Computed values

- Cr4NiGaC2 (space group P-6m2), +0.75% uniaxial strain along [11-20]: r2SCAN mean transverse strain ε$_{trans}$ -0.190 %
- LaSi$_3$ (space group Pm$\bar{3}$m, no. 221): MACE-MPA-0 (machine-learned potential) ΔH$_f$ -0.16 eV/atom
- La$_2$O$_6$W (space group Pmn2$_1$, no. 31), (001)-plane biaxial strain: -1.5%: optB88-vdW average electron effective mass 1.47 mₑ
- Au$_2$InSn (space group R$\bar{3}$m, no. 166): MACE-MPA-0 (machine-learned potential) (remark: doubtful: it relaxed to a cell whose proportions differ from the given one's by over 8%; without LO-TO splitting) highest-frequency Γ mode without LO–TO splitting 104 1/cm
- Co$_3$Pt$_2$ (space group P$\bar{3}$m1, no. 164), (0001)-plane biaxial strain: -1.5%: AM05 magnetic moment 1.07 μ_B/atom
- L10 PtFe (space group P4/mmm): PBEsol (remark: not the ground state) density of states N(E) averaged over approximately E$_F$ ± 0.4 eV 1.184 states/eV per atom, largest local spin magnetic moment μ$_{spin}$ 2.817 μB, E$_{MCA}$ (positive: easy axis, negative: easy plane) -1.562 meV atom⁻¹, MAE per unit volume (positive for easy-axis anisotropy) -18.80 MJ/m³, orbital magnetic moment μ$_L$ of the most magnetic species 0.072 μB [lab value: ordered moment = 2.8 μB (for Fe, by neutron diffraction, on a bulk sample); PtFe (L1_0, P4/mmm): magnetic anisotropy constant = 6.6 MJ/m³ (uniaxial Ku)]
- Zr3Ta3Si4 (space group Amm2): PET-OMat-S (machine-learned potential) V/N 17.2 Å^3/atom
- CsGaHg$_2$Te$_4$ (space group I222, no. 23): DD-r2SCANH calculated smallest direct gap 2.224 eV
- CuPd$_7$ (space group I4/mmm, no. 139): r2SCAN (remark: without LO-TO splitting) highest-frequency Γ mode without LO–TO splitting 226 1/cm
- NbWMoSe6 (space group Cm), -1% biaxial strain in the (010) plane: rVV10 V/N 21.4 Å^3/atom
- Co$_2$MnPd (space group P3m1, no. 156): rMS-RPBEl calculated bandgap energy 0.00 eV
- Mn2CuCoSe4 (space group P-42m, no. 111): r2SCAN (remark: doubtful: it relaxed to a cell whose proportions differ from the given one's by over 8%) V/N 24.1 Å^3/atom
- CuSb (space group P2$_1$/m, no. 11): LDA density of states N(E) averaged over approximately E$_F$ ± 0.2 eV 0.419 states/eV per atom, Fermi velocity averaged over the Fermi surface 9.441 10⁵ m/s
- Pt$_3$Si$_3$Ti$_2$Zr (space group P3m1, no. 156), (0001)-plane biaxial strain: -1%: HLE16 average electron effective mass 0.46 mₑ
- CdCs$_2$O$_4$Ti (space group I$\bar{4}$, no. 82): HSE06 B$_0$ 46 GPa
- CaGeHg (space group Pnma, no. 62): r2SCAN V/N 23.3 Å^3/atom
- WC-type MoP, +2% biaxial strain in (11$\bar{2}$0), no Poisson relaxation: HSE06 calculated bandgap energy 0.00 eV [lab value: unstrained MoP (P-6m2): band gap = 0 eV (a metal, no gap)]
- C22H18Cl2N2Pd (space group P-1), at 2 GPa: HSE06+D3(BJ) calculated bandgap energy 3.73 eV
- Fe$_2$Pd$_3$ (space group Cmcm, no. 63), up-up-down-down spin configuration: r2SCAN density of states N(E) averaged over approximately E$_F$ ± 0.4 eV 0.830 states/eV per atom, largest local spin magnetic moment μ$_{spin}$ 3.220 μB, total energy with respect to the ferromagnetically initialised state 107.4 meV per Fe atom
- AlCu$_5$Mn (space group P4/mmm, no. 123), in the unit cell of MnAu$_5$Al: r2SCAN magnetic moment 0.00 μ_B/atom
- KGeP (space group R3m): PBEsol elastic modulus C$_{13}$ 15.62 GPa, elastic modulus C$_{33}$ 72.28 GPa, elastic modulus C$_{44}$ 21.85 GPa, ν (Hill average) 0.221, polycrystalline longitudinal sound velocity 4.858 km s⁻¹, polycrystalline shear wave velocity 2.906 km s⁻¹
- NiPd$_2$RuSi$_4$ (space group Pm, no. 6): N12-SX calculated bandgap energy 0.00 eV
- AsBa$_2$SbSi (space group P2$_1$/m, no. 11): PBEsol V/N 33.7 Å^3/atom
- Zr2Au4Cd3 (space group P-3m1): WC density of states N(E) averaged over approximately E$_F$ ± 0.2 eV 0.445 states/eV per atom
- CuGa$_2$NiPd$_4$ (space group P4/mmm, no. 123): PBEsol ΔH$_f$ -0.46 eV/atom
- SrCu3Ge4O12 (space group Im-3): PBEsol V/N 9.7 Å^3/atom
- C$_4$H$_{10}$N$_2$O$_4$ (space group Pccn, no. 56), +2% biaxial strain in (010), no Poisson relaxation: rVV10 (remark: doubtful) hole effective mass (harmonic mean over directions) 6.997 mₑ
- Ag$_3$SSe$_3$Ta (space group R3m, no. 160): PET-OMat-S (machine-learned potential) B$_0$ 21 GPa
- CuGaN$_2$Se$_6$ (space group P$\bar{3}$1c, no. 163): OFR2 (remark: doubtful: it includes the strain energy of another functional's geometry) ΔH$_f$ 0.24 eV/atom
- C$_2$H$_6$N$_4$S$_2$ (space group P2$_1$/c, no. 14): r2SCAN+rVV10 calculated smallest direct gap 1.953 eV
- Ti3RuCoCu (space group I4/mmm): PBEsol density of states N(E) averaged over approximately E$_F$ ± 0.4 eV 0.933 states/eV per atom, spin polarisation in the vicinity of the Fermi level 9.64 %, largest local spin magnetic moment μ$_{spin}$ 0.578 μB
- CdAl2O4 (space group P21/m): r2SCAN average electron effective mass 0.39 mₑ